Simulation summary

[r2SCAN meta-GGA] ZB indium monoarsenide, +2.25% biaxial strain in the (110) plane, other dimensions held: energy relative to the unstrained cell = 11.36 meV/atom, mean in-plane stress, positive in tension = 2.733 GPa
[GLLB-SC] tetragonal strontium titanium trioxide, -0.75% biaxial strain in the (001) plane: calculated smallest direct gap = 4.105 eV [experiment: unstrained SrTiO3 (perovskite, I4/mcm): band gap 3.26 eV (single crystal, 3 K, optical absorption)]
[SevenNet-l3i5 (machine-learned potential)] hexagonal Mo2WTaP4 (space group No. 187): volume = 18 Å³/atom
[DFT (PBEsol)] HfTiSi2O8 (space group Pmmm), -3% biaxial strain in the (010) plane: electron effective mass = 0.72 m_e
[PET-MAD-S 1.6 (machine-learned potential)] tetragonal SnCdSb2 (space group No. 122): formation energy = -0.1 eV/atom
[HSE06 hybrid DFT] rhombohedral Cu3TeS3Cl (space group No. 160), +1.6% biaxial strain in the (0001) plane: calculated smallest direct gap = 1.809 eV
[PBE+D3(BJ)] trigonal ReW3S6Se2 (space group No. 156): density of states within about 0.4 eV of the Fermi level = 0.241 states/eV per atom, spin polarisation near the Fermi level = 17.65 %, largest spin moment on one atom = 0.373 μB
[rSCAN] TiSnSe4, sheet: density of states within about 0.2 eV of the Fermi level = 0.190 states/eV per atom
[DFT (PBE)] tetragonal WCuPb2O6 (space group No. 87) (remark: doubtful: it includes the strain energy of another functional's geometry): formation energy = -1.4 eV/atom
[PBE0] SiSn (space group Cm), +2% biaxial strain in the (001) plane, other dimensions held (remark: doubtful: the step to a band edge, which was taken from another method's bands, may not hold here): calculated smallest direct gap = 1.131 eV
[r2SCAN meta-GGA] monoclinic Cu6MgO7 (space group No. 12): magnetic moment = 0.3 μB/atom
[PW91] In2AlN3 (space group Cmc21), -1.6% biaxial strain in the (100) plane: hole mass (harmonic mean over directions) = 0.387 m_e, energy relative to the unstrained cell = 6.282 meV/atom, mean in-plane stress, positive in tension = -4.262 GPa